First-principles data

tetragonal Zr2RuHg (P4/mmm); DFT-PBEsol; bulk modulus: 145 GPa
tetragonal NaIn3Sb2Te2 (P-4m2); SevenNet-0 (machine-learned potential); bulk modulus: 27 GPa
Mg5HgSe4Te2 (P3m1); SevenNet-0 (machine-learned potential); bulk modulus: 41 GPa
Zr2AgAl (Pmmm); DFT-PBEsol; bulk modulus: 114 GPa
Sc2SnP (R-3m); DFT-PBEsol; bulk modulus: 81 GPa
K2ThI6 (P-31m); PET-OMat-S+D3(BJ) (machine-learned potential); bulk modulus: 8 GPa
cubic Au3N (Pm-3m); DFT-PBEsol; bulk modulus: 120 GPa
V2GeSi3 (Amm2); PET-MAD-S 1.6 (machine-learned potential); bulk modulus: 167 GPa
rhombohedral Pt2AgB (R3m); PET-OMat-S (machine-learned potential); bulk modulus: 139 GPa
VNb (Cmmm); DFT-r2SCAN; bulk modulus: 177 GPa; vs experimental value: VNb (alloy, Im-3m): bulk modulus 153.8 GPa (from elastic constants measured by in-situ neutron diffraction)
tetragonal Mg2NbPd3 (P4/mmm); MACE-MPA-0 (machine-learned potential); bulk modulus: 118 GPa
CsRbMg2Sb2 (P4mm); DFT-PBEsol; bulk modulus: 20 GPa